At the DFT-r2SCAN level, PrPd2Al3 [P6/mmm, hexagonal] shows a mean atomic volume of 18.3 Å³ per atom.
At the r2SCAN+rVV10 level, KGaH3 [P-1, triclinic] shows a mean atomic volume of 17.8 Å³ per atom.
At the optB86b-vdW level, Zr4HI5 [C2/m, monoclinic] shows a mean atomic volume of 27.2 Å³ per atom.
At the DFT-r2SCAN level, MgHgPb [I4mm, tetragonal] shows a mean atomic volume of 24.3 Å³ per atom.
According to r2SCAN+rVV10, Cs2CuPdI5 [Pmm2, orthorhombic] has a mean atomic volume of 38.1 Å³ per atom.
According to DFT-r2SCAN, Re2O5 [Cmmm] has a mean atomic volume of 12.8 Å³ per atom.
At the rev-vdW-DF2 level, Ba2SbTe2F3 [Aem2, orthorhombic] shows a mean atomic volume of 26.8 Å³ per atom.
At the DFT-r2SCAN level, SrIn6 [P4/nbm, tetragonal] shows a mean atomic volume of 28.3 Å³ per atom.
According to DFT-PBEsol, LiSnBr3 [R3c, rhombohedral] has a mean atomic volume of 28.3 Å³ per atom.
At the r2SCAN+rVV10 level, SmInSe2 [R-3m, rhombohedral] shows a mean atomic volume of 29.2 Å³ per atom.
According to r2SCAN+U, UV2O6 [P-31m] has a mean atomic volume of 11.4 Å³ per atom.
At the DFT-r2SCAN level, RbCu4PoS2 [P4/mmm, tetragonal] shows a mean atomic volume of 20.1 Å³ per atom.
At the DFT-HSE06 level, K4CaZnO4 [I222, orthorhombic] shows a mean atomic volume of 18.4 Å³ per atom.
According to DFT-r2SCAN, Ba2PtGa [Amm2, orthorhombic] has a mean atomic volume of 32.5 Å³ per atom.
According to r2SCAN+rVV10, Ba2N3 [P-1, triclinic] has a mean atomic volume of 21.8 Å³ per atom.
According to DFT-r2SCAN, pyrite-type RuS2 [Pa-3] has a mean atomic volume of 14.9 Å³ per atom. In experiments on RuS2 (Pa-3), the volume is 14.72 Å³/atom (diffraction).
At the r2SCAN+rVV10 level, LiAuSe2 [C2/c, monoclinic] shows a mean atomic volume of 20.6 Å³ per atom.
According to vdW-DF3-opt2, IrTeI [C2/m, monoclinic] has a mean atomic volume of 27.3 Å³ per atom.
According to DFT-PBE, YbAg3 [Pm-3m, cubic] has a mean atomic volume of 21.3 Å³ per atom.
At the DFT-r2SCAN level, HfRh2Zn [Fm-3m, cubic] shows a mean atomic volume of 15.1 Å³ per atom.
According to DFT-r2SCAN, BeTeO4 [C2221] has a mean atomic volume of 14.0 Å³ per atom.
At the DFT-r2SCAN level, Hf2Pt [I4/mmm, tetragonal] shows a mean atomic volume of 19.2 Å³ per atom.
At the DFT-r2SCAN level, half-Heusler TaRuSb shows a mean atomic volume of 19.4 Å³ per atom.
According to DFT-r2SCAN, LaOsPO [P4/nmm] has a mean atomic volume of 17.5 Å³ per atom.